Task: estimate the r²SCAN+U+rVV10 result for wolframite-type zinc molybdate.
Answer: theoretical least direct gap 2.62 eV
Measurements on it find an optical gap of 3.17 eV (at an unstated temperature, by optical absorption, on a powder of microcrystals).

Q: What does r2SCAN give for hexagonal BaPd₂In₃ [P6/mmm, no. 191]?
A: The volume is 23.9 Å³ per atom.

Task: estimate the r2SCAN result for orthorhombic LiSi₂N₃ [Cmc2₁, no. 36].
Answer: volume 9.7 Å³ per atom

Task: estimate the HSE06+D3 result for tetragonal AgCuAl₂Te₄ [I4̄, no. 82] (no spin).
Answer: volume 27.7 Å³ per atom